DFT results

[DFT-r2SCAN] La2MgIn8 [P4/mmm]: compression modulus = 50 GPa
[DFT-r2SCAN] Ca5Au2 [C2/c]: ρ = 4.45 g/cm³, signed distance to the hull of all other phases (positive above) = -5 meV/atom, cohesive energy (E_coh) = 3.04 eV atom⁻¹, N(E_F) = 0.76 per eV per atom
[r2SCAN+rVV10] ScAsTe [P4/nmm], (001) surface: E_vac − E_F = 5.87 eV
[DFT-HSE06] LiAlSe2 [I-42d]: computed VBM–CBM gap = 3.97 eV [experiment: LiAlSe2 (Pna21): band gap = 3.6 eV (powder, optical band gap)]
[Ziman's formula (on r2SCAN's electron-phonon coupling, with PBEsol's spin-orbit correction)] Sc6Sb5Te [C2/m]: r2SCAN phonon-limited temperature coefficient of resistivity α at 300 K with any correction for spin-orbit coupling = 0.371 % per K
[DFT-r2SCAN] Zr4Zn2O [P4/mmm], (001) slab: E_surf = 1.68 J/m2
[r2SCAN+U with independent particles and r2SCAN+U's gap, where absorption reaches 1 per μm] GeVO4 [I41md] (remark: by direct transitions alone, 0.30 eV above the indirect gap): E(α = 1 μm⁻¹) = 1.79 eV
[DFT-PBEsol] L12 YIn3: ρ_el-ph (T = 300 K, lowest-resistivity direction) = 12.74 uOhm cm, resistivity anisotropy ρ_max/ρ_min = 1.00, resistivity due to phonon scattering at 77 K, calculated with Ziman's formula = 2.48 uOhm cm, temperature coefficient of resistivity (TCR) due to electron-phonon scattering at 300 K = 0.348 % per K, electron mean free time in the Drude model at 300 K = 9.3 fs, ħω_p (PBEsol) = 6.44 eV
[DD-r2SCANH with spin-orbit coupling] KCuZnTe2 [I-4m2]: offset of the lowest direct gap above the band gap computed with DD-r²SCANH = 0.07 eV
[DFT-r2SCAN] Ti2V2O7 [P-1], (001) slab: E_surf = 1.20 J/m2
[DFT-HSE06] Li2SiO3 [Cmc21], temperature: 300: largest principal value of the lattice thermal conductivity tensor at 300 K (HSE06, phonon BTE) = 14.11 W/mK, average isotopically pure lattice thermal conductivity at 300 K (BTE, HSE06) = 11.70 W/mK, proportion of heat-carrying phonon scattering due to 4-phonon interactions at 300 K (Peierls-Boltzmann equation, HSE06 hybrid functional) = 7.6 %, mean free path above which phonons carry half of the heat at 300 K (Boltzmann transport, HSE06) = 40.4 nm, lattice thermal conductivity κ_a at 300 K (Boltzmann transport, HSE06 hybrid functional) = 9.64 W/mK, lattice thermal conductivity κ_b at 300 K from HSE06 BTE calculations = 10.89 W/mK
[DFT-r2SCAN] Ti4Zn2O [Fd-3m]: modulus of rigidity (G) = 72 GPa, elastic modulus = 187 GPa